DFT results

Task: estimate the DFT-PBEsol result for Mn<sub>3</sub>Fe<sub>3</sub>Ga<sub>2</sub> (space group Pmmm, no. 47).
Answer: DOS within ~0.2 eV of E<sub>F</sub> 0.802 states/eV per atom, spin polarization near the Fermi level 14.47 % and largest local spin magnetic moment μ<sub>spin</sub> 1.992 μB

Task: estimate the DFT (r2SCAN) result for ordered Cd$_{0.8}$Mg$_{0.2}$Se$_{0.1}$S$_{0.1}$Te$_{0.8}$ (space group P1) (pressure: 3 GPa).
Answer: longest Se–neighbour distance in the first coordination sphere 2.659 angstrom and ΔV/V -5.989 %

Q: What does DFT-PBEsol give for Hf<sub>2</sub>S<sub>2</sub>SeTe (space group P2<sub>1</sub>/m, no. 11) (in the unit cell of Pt<sub>2</sub>S<sub>2</sub>SeTe)?
A: The optical reflectivity at a wavelength of 589 nm is 42.83 %, the real part of the complex refractive index at 589 nm is 3.587, the extinction coefficient k at 589 nm is 2.014, the real part of the complex refractive index at 193 nm is 1.963 and the extinction coefficient k at 193 nm is 2.181.

Task: estimate the HSE06+D3 result for C<sub>4</sub>H<sub>9</sub>PO<sub>4</sub>Se (space group Pc, no. 7).
Answer: volume per atom 11.3 Å³/atom

Task: estimate the MS1 result for Y<sub>3</sub>AlTe<sub>6</sub> (space group R-3, no. 148) (P = 1 GPa).
Answer: computed E<sub>g</sub>^dir 1.399 eV

Q: What does MACE-MPA-0 (machine-learned potential) give for Fe<sub>3</sub>GaZn<sub>2</sub> (space group P4/mmm, no. 123)?
A: The E<sub>f</sub> is 0.05 eV/atom.

Q: What does sX-LDA give for NdAs2O4Cl (space group P4/mmm)?
A: The total magnetic moment per atom is 0.37 μB per atom.

Q: What does PET-OMat-S (machine-learned potential) give for Fe (space group Fm-3m, no. 225) (+1.5% [111] uniaxial strain)?
A: The volume per atom is 10.6 Å³/atom.
Measurements on unstrained Fe (Fm-3m) find a volume of 11.58 Å³/atom (diffraction).

Task: estimate the hybrid DFT (HSE06) result for ScGeNO2 (space group Imma).
Answer: strong-absorption edge at α = 10 × 10⁴ cm⁻¹ 4.161 eV, optical reflectivity at a wavelength of 589 nm 15.95 %, real part of the complex refractive index at 589 nm 2.330, extinction coefficient k at 589 nm 0.000, real part of the complex refractive index at 193 nm 2.631 and extinction coefficient k at 193 nm 1.167

Task: estimate the DFT-PBEsol result for La3FeAl2O9 (space group Cmmm) (+0.8% uniaxial strain along [010]) (remark: doubtful).
Answer: E<sub>strain</sub> 0.679 meV atom⁻¹ and applied uniaxial stress (σ > 0 for tension) 2.466 GPa

Task: estimate the DFT-PBEsol result for Sc<sub>4</sub>Y<sub>3</sub>Te (space group Cmmm, no. 65).
Answer: E<sub>f</sub> 0.12 eV/atom

Task: estimate the hybrid DFT (HSE06) result for Na<sub>2</sub>AgBiS<sub>4</sub> (space group I-4, no. 82).
Answer: E<sub>f</sub> -0.49 eV/atom

Task: estimate the mTASK result for In<sub>3</sub>B<sub>3</sub>As<sub>4</sub>Sb<sub>2</sub> (space group P3m1, no. 156).
Answer: DOS within ~0.4 eV of E<sub>F</sub> 0.085 states/eV per atom

Task: estimate the PET-OMat-S (machine-learned potential) result for Nb2V3N5 (space group P-6m2) (remark: without LO-TO splitting).
Answer: ω<sub>max</sub>(Γ) 655 1/cm

Task: estimate the hybrid DFT (HSE06) result for MgTaRh<sub>2</sub> (space group Fm-3m, no. 225) (remark: doubtful: it includes the strain energy of another functional's geometry).
Answer: E<sub>f</sub> -0.74 eV/atom

Task: estimate the DFT-PBEsol result for ScRhGe (space group P-62m, no. 189) (-0.8% [11-20] uniaxial strain).
Answer: DOS within ~0.2 eV of E<sub>F</sub> 0.403 states/eV per atom, E<sub>strain</sub> 0.674 meV atom⁻¹ and applied uniaxial stress (σ > 0 for tension) -1.575 GPa

Task: estimate the BEEF-vdW result for La<sub>3</sub>BiSe<sub>2</sub> (space group P-3m1, no. 164) (biaxial ε<sub>∥</sub> = +0.5%, (0001) plane).
Answer: DOS within ~0.2 eV of E<sub>F</sub> 0.628 states/eV per atom, E<sub>strain</sub> 0.282 meV atom⁻¹ and average in-plane stress (σ<sub>xx</sub> + σ<sub>yy</sub>)/2 (tensile > 0) 0.353 GPa

Task: estimate the DFT (LDA) result for Sr<sub>2</sub>Au<sub>10</sub>AlGa (space group P-4m2, no. 115) (-3% [001] uniaxial strain).
Answer: DOS within ~0.4 eV of E<sub>F</sub> 0.334 states/eV per atom

Task: estimate the hybrid DFT (HSE06) result for thortveitite (Sc<sub>2</sub>Si<sub>2</sub>O<sub>7</sub>).
Answer: electron band mass 1.78 m₀

Task: estimate the r2SCAN0 result for C<sub>6</sub>H<sub>18</sub>Cr<sub>2</sub>N<sub>12</sub> (space group R-3, no. 148) (-0.8% [1-100] uniaxial strain).
Answer: total magnetic moment per atom 0.16 μB per atom

Q: What does CHGNet 0.3.0 (machine-learned potential) give for KUCuS<sub>3</sub> (space group Cmcm, no. 63)?
A: The volume per atom is 23.7 Å³/atom.
As measured, it has a volume of 23.66 Å³/atom (293 K, diffraction).

Q: What does DFT (r2SCAN) give for Zr<sub>3</sub>Ga<sub>3</sub>Al<sub>2</sub> (space group Pmmm, no. 47) (biaxial ε<sub>∥</sub> = -0.75%, (100) plane)?
A: The longest Ga–neighbour distance in the first coordination sphere is 3.142 angstrom and the (100) out-of-plane strain is 0.575 %.

Q: What does DFT (r2SCAN) give for CdZnSeTe (space group R3m)?
A: The volume per atom is 28.7 Å³/atom.

Q: What does DD-RSH-CAM give for HfZr<sub>3</sub>O<sub>8</sub> (space group I-42m, no. 121) (+1.5% (100) biaxial strain, out-of-plane dimension fixed)?
A: The computed E<sub>g</sub>^dir is 6.764 eV and the median photon energy of the optical transitions is 10.89 eV.